Simulation summary

| Formula | Space group | System | Functional | Remark | Result | lab value |
|---|---|---|---|---|---|---|
| Co2Si2Zr | I4/mmm | - | PBEsol | - | electronic density of states near the Fermi level (within about 0.4 eV) 0.571 states/eV per atom | - |
| hafnium(IV) oxide | - | (100)-oriented film, about 10 Å thick | LAK | - | ionization potential 7.59 eV | - |
| KNaTe | Pnma | (001) surface, 9.4 Å film | BLYP | - | ionization potential 2.88 eV | - |
| 2H-molybdenum(IV) selenide | P63/mmc | neutral Mo vacancy defect, 24-atom cell, Mo-rich | vdW-DF-cx | doubtful: it includes the strain energy of another functional's geometry | ΔEf 5.24 eV | - |
| NaLiMnTa3O8 | R3m | - | PBEsol | - | formation energy per atom -2.32 eV per atom | - |
| AlCu2InO4 | P-3m1 | neutral Cu vacancy defect, 32-atom cell, from the pure elements | TPSS | doubtful: it includes the strain energy of another functional's geometry | ΔEf 1.09 eV | - |
| AgCs2F6Y(110) slab | Fm-3m | 13.3 Å film | HSE06+D3(BJ) | - | electron affinity χ 2.58 eV | - |
| C2SiZr(11-20) slab | P63mc | 6.7 Å film | PBEsol | - | E_surf 1.52 J/m² | - |
| CuO | P42/mmc | neutral Cu vacancy, 32-atom cell, O-rich | PBEsol | - | ΔEf 0.12 eV | - |
| Pb2Se3Sn(11-20) slab | P-3m1 | 8.6 Å film | vdW-DF-cx | - | electron affinity χ 3.71 eV | - |
| GeSSeSn(11-20) slab | R3m | 6.0 Å film | PET-MAD-S 1.6 (machine-learned potential) | - | E_surf 0.39 J/m² | - |
| NbSi6W2(110) slab | C2/m | 8.6 Å film | PBEsol | - | work function 4.80 eV | - |
| O2SrZr | R3m | - | HSE06 | - | calculated minimum direct band gap 1.158 eV | - |
| BiSi2NbO8 | I-4m2 | (100) surface, 6.9 Å film | PBE | - | average nearest-neighbour interatomic distance 1.730 Å; geometric slab thickness excluding atomic radii 5.898 Å; shortest interatomic distance 1.603 Å | - |
| Fe3Pt | - | (111)-oriented film, about 9 Å thick, with Cu for the outermost Fe | PBE | - | average nearest-neighbour interatomic distance 2.601 Å; thickness between the outermost atoms 6.487 Å; distance from a substituted site to the nearest host atom in the film 2.618 Å | - |
| wurtzite gallium monophosphide | - | - | PBE | - | formation energy per atom -0.41 eV per atom | GaP (F-43m): formation enthalpy -103 kJ/mol (from red phosphorus, at 298 K, by solution calorimetry in liquid tin) |
| strontium dichloride(010) slab | Pnnm | 10.0 Å film | PBE | - | electron affinity χ 2.40 eV | - |
| Li2AgSn | Fm-3m | - | PBE | - | electronic density of states near the Fermi level (within about 0.2 eV) 0.300 states/eV per atom; Fermi velocity averaged over the Fermi surface 10.42 10⁵ m/s | - |
| C2PbSi(11-20) slab | P63mc | 5.1 Å film | PBE | - | E_surf 0.78 J/m² | - |
| GePbSe4Sn2 | - | freestanding sheet | SCAN | doubtful | ionization potential 4.51 eV | - |
| HfSe4Zr(11-20) slab | R-3m | 7.4 Å film | PBEsol | - | work function 4.85 eV | - |
| As4S3Se3 | Cm | freestanding sheet, 2 layers | PBE+D3(BJ) | doubtful | electron affinity χ 4.43 eV | - |
| Mo3N2W | Imm2 | - | PBEsol | - | electronic density of states near the Fermi level (within about 0.2 eV) 0.542 states/eV per atom | - |
| Mg2Hg | Pnma | - | PBEsol | - | lattice parameter a 6.079 Å; b-axis lattice constant 4.647 Å; c 8.783 Å | a = 6.219, b = 4.617, c = 8.799 Å (diffraction, on the paper's own axes) |
| β-manganese(II) pyrovanadate(110) slab | C2/m | 15.3 Å film | MACE-MPA-0 (machine-learned potential) | - | E_surf 0.47 J/m² | - |
| NaPb | P4/mmm | (110) surface, 7.1 Å film | PBE | - | electronic density of states near the Fermi level (within about 0.2 eV) 0.669 states/eV per atom | - |
| MoW4(0001) slab | R-3m | 13.6 Å film | PBEsol | - | E_surf 3.87 J/m² | - |
| C4GeSi5 | Cm | neutral C vacancy defect (site 1 of 2), 30-atom cell, from the pure elements | LDA | doubtful: it includes the strain energy of another functional's geometry | ΔEf 2.31 eV | - |
| CdHg3Te4 | P-43m | - | PBEsol | doubtful | shear modulus (VRH average) 11.21 GPa; VRH Young's modulus 30.88 GPa; VRH Poisson's ratio 0.377; speed of sound (longitudinal, polycrystalline) 2.773 km s⁻¹; S-wave velocity of the polycrystalline material 1.232 km s⁻¹; Debye temperature ΘD from the average sound velocity 127.3 K | - |
| columbium(001) slab | Im-3m | 21.5 Å film | PBE | - | E_surf 2.30 J/m² | Nb (Im-3m): mean surface energy 2.1 J/m² (high temperature, printed temperature unit doubtful) |
| S3TeW2 | Pmn21 | freestanding sheet, 1 layer | LDA | - | calculated VBM–CBM gap 1.62 eV | - |
| L12 Ag3In | - | Mg dopant on an Ag site, 1 in 24 | r²SCAN | - | electronic density of states near the Fermi level (within about 0.4 eV) 0.295 states/eV per atom | - |